Computed values

r²SCAN run on ordered MgS0.5Te0.5 [Cm] finished: E_form = -1.3 eV/atom
HSE06@PBE run on ordered In0.5Ga0.5N [R3m], under +2.4% shear between [11-20] and [1-100] finished: computed energy gap = 1.1 eV; vs lab value: In0.5Ga0.5N (alloy, wurtzite, P63mc): band gap = 1.75 eV (film, 295 K, optical absorption)
r²SCAN run on Ba2La2O5 [P4/mmm] finished: effective mass of electrons = 0.45 m0
PBEsol+SOC run on ScZr2Cu3Al3 [Amm2] finished: E_form = -0.5 eV/atom
GGA-PBEsol run on TiMnSb2 [P-3m1] finished: total magnetic moment per atom = 0.8 μB per atom
r2SCAN+SOC run on Zn2Rh3Ba [P6/mmm], ε_biax = -3.6% in the (0001) plane (remark: doubtful: the average over energy may be far from the value at the Fermi level itself, and can even change the other way) finished: electronic density of states near the Fermi level (within about 0.2 eV) = 0.948 states/eV per atom
BEEF-vdW run on Co5Pt2 [C2/m] finished: computed energy gap = 0.0 eV
MVS run on InMnTiC [P63mc] finished: total magnetic moment per atom = 0.8 μB per atom
GGA-PBEsol run on Rb2CdGeO4 [I-4] (remark: doubtful) finished: hole conductivity effective mass (directional harmonic mean) = 3.773 m0
mTASK run on ordered MgSe0.125Te0.875 [Pmm2] finished: computed energy gap = 4.8 eV
HSE run on NiBa3O4 [R-3c], under uniaxial strain of +2% in the [0001] direction finished: total magnetic moment per atom = 0.2 μB per atom
r²SCAN run on ordered Sr0.25Ca0.75Po [Pm-3m], ε_biax = +1.5% in the (110) plane finished: computed energy gap = 1.8 eV
LMBJ run on MgPbSeTe [Pmn21] finished: hole conductivity effective mass (directional harmonic mean) = 0.982 m0
rVV10 run on C6N12O16 [P21/c], under an applied pressure of 2 GPa finished: V/N = 11 Å3/atom; vs lab value: C6N12O16 (P21/c) at ambient pressure: volume = 12.14 Å³/atom (298 K, diffraction)
rVV10 run on Pt3TaS3Se5 [P3m1] finished: bulk modulus = 47 GPa
AM05 run on Ge2Si [I4/mmm] (remark: doubtful: it includes the strain energy of another functional's geometry) finished: E_form = 0.3 eV/atom